Computed values

Formula & Space group & System & Method & Remark & Result & measured \\
\hline
TbFe4Si2 & Pmn21 & - & DFT-PBE & - & lattice constant a 3.750 Å; unit cell dimension b 7.182 Å; cell parameter along the c axis 7.071 Å & - \\
cadmium tetraphosphide (CdP$_4$) & P2$_1$/c, #14 & - & DFT-r2SCAN & - & calculated energy gap 0.61 eV & band gap 0.91 eV \\
BiSn & I$\bar{4}$m2, #119 & +1.2% equibiaxial strain in (100) & PET-OMat-S (machine-learned potential) & - & lowest ω$_{opt}$(Γ) (< 0 if imaginary) 40.58 1/cm & - \\
InAl2N3 & Cmc21 & - & GLLB-SC & - & average electron effective mass 0.29 m₀ & - \\
hcp elemental silver & P6$_3$/mmc, #194 & -1% equibiaxial strain in (0001) & EAM (force field) & without LO-TO splitting & highest Γ-point phonon frequency 166 1/cm & - \\
ordered MoSe$_{1.5}$Te$_{0.5}$ & P3m1, #156 & +1.6% biaxial strain parallel to (0001), zero out-of-plane strain & HSE06@PBE & - & calculated energy gap 1.07 eV & MoSe1.5Te0.5 (alloy, P63/mmc): optical gap 1.42 eV (1 layer, photoluminescence peak) \\
Cr$_2$V & P$\bar{3}$m1, #164 & - & DFT-PBEsol & - & density of states at the Fermi energy 1.079 states/eV per atom; Fermi velocity averaged over the Fermi surface 3.636 10⁵ m/s & - \\
graphite (carbon) & P6$_3$/mmc, #194 & +1% biaxial strain parallel to (0001), zero out-of-plane strain & rev-vdW-DF2 & - & total energy per atom referenced to zero strain 6.509 meV atom⁻¹; average in-plane stress (tensile positive) 11.89 GPa & - \\
ordered W$_{0.5}$Mo$_{0.5}$S$_2$ & - & free-standing 2D crystal, in-plane ε$_{xx}$ = ε$_{yy}$ = +0.5% & GLLB-SC & - & calculated min. direct gap 2.188 eV & - \\
Ga$_9$Pb & C2, #5 & - & DFT-PBEsol & - & formation energy per atom 0.03 eV per atom & - \\
α-cesium tin tribromide & - & uniaxial strain ε = +2% along [110] & DFT-PBE & - & volumetric mass density 3.929 g/cm^3; average nearest-neighbor distance 3.192 Å; shortest bond length from Cs to its first coordination sphere 4.125 Å; distance from Cs to its farthest first-shell neighbor 4.263 Å; strain averaged over the two transverse directions -0.703 % & - \\
Sn$_3$ZrS$_8$ & R$\bar{3}$m, #166 & uniaxial strain ε = +1.6% along [0001] & DFT-PBE & - & strain averaged over the two transverse directions -0.279 % & - \\
TaBiBa$_2$O$_6$ & P4/mmm, #123 & - & DFT-PBE & - & mean atomic volume 16.3 A^3/atom & - \\
PtNi$_2$Fe & Pmmm, #47 & - & r²SCAN+rVV10 & - & formation energy per atom -0.14 eV per atom & - \\
ZrPbBa$_2$O$_6$ & P4/mmm, #123 & - & MACE-MPA-0 (machine-learned potential) & without LO-TO splitting & highest Γ-point phonon frequency 677 1/cm & - \\
SnZrBa$_2$O$_6$ & Fm$\bar{3}$m, #225 & at a pressure of 6 GPa & rVV10 & - & calculated min. direct gap 4.148 eV & BaZr0.5Sn0.5O3 (alloy, Pm-3m) at ambient pressure: band gap 4.2 eV (UV-vis diffuse reflectance at room temperature) \\
WHfSe$_2$Te$_2$ & - & free-standing 2D crystal & DFT-PBEsol & doubtful & work function Φ 4.84 eV & - \\
cubic FeRbF$_3$ & - & - & DFT-PBEsol & not the ground state & mean atomic volume 14.1 A^3/atom & - \\
Sn$_4$C$_3$Ge & P3m1, #156 & - & SevenNet-l3i5 (machine-learned potential) & doubtful: it includes the strain energy of another functional's geometry & formation energy per atom 0.74 eV per atom & - \\
TiSi & Cmmm & +2.25% shear strain between [010] and [001] & DFT-PBEsol & - & electronic DOS in a window of about ±0.2 eV centered on the Fermi energy 0.554 states/eV per atom; Fermi velocity averaged over the Fermi surface 4.412 10⁵ m/s; total energy per atom referenced to zero strain 0.065 meV atom⁻¹; shearing stress 0.181 GPa & - \\
zinc disulfide (ZnS$_2$) & Pa$\bar{3}$, #205 & - & DFT-PBEsol & - & mean atomic volume 16.9 A^3/atom & - \\
zinc telluride (ZnTe) & - & uniaxial strain ε = -1.5% along [110] & DFT-PBE & - & mean atomic volume 29.3 A^3/atom & unstrained ZnTe (F-43m): volume 28.22 Å³/atom (diffraction) \\
LaYHf2O7 & Imma & +0.5% biaxial strain in the (100) plane & DFT-PBEsol & - & orientationally averaged effective hole mass (harmonic average) 0.729 m₀; total energy per atom referenced to zero strain 0.635 meV atom⁻¹; average in-plane stress (tensile positive) 1.730 GPa & - \\
Sc2MnS4Cl2 & I4/mmm & +1.5% shear strain between [110] and [001] & r²SCAN+rVV10 & - & electronic DOS in a window of about ±0.2 eV centered on the Fermi energy 0.571 states/eV per atom; largest on-site spin moment 3.655 μ_B & - \\